First-principles data

r²SCAN run on Sn2GeSTe2 (space group P3m1) (remark: doubtful: it includes the strain energy of another functional's geometry) finished: enthalpy of formation = -0.2 eV atom⁻¹
PET-OMAD-S (machine-learned potential) run on AgInTe2 (space group R3m) finished: enthalpy of formation = -0.2 eV atom⁻¹; vs observed: AgInTe2 (I-42d): formation enthalpy -115 kJ/mol (at 298 K, by electromotive force measurements)
MACE-MPA-0 (machine-learned potential) run on trigonal Mg3CdZn2O6 (space group P3m1, #156) finished: enthalpy of formation = -2.1 eV atom⁻¹
SCAN run on rhombohedral Mo3W3CoIr (space group R3, #146) (remark: doubtful: it includes the strain energy of another functional's geometry) finished: enthalpy of formation = 0.0 eV atom⁻¹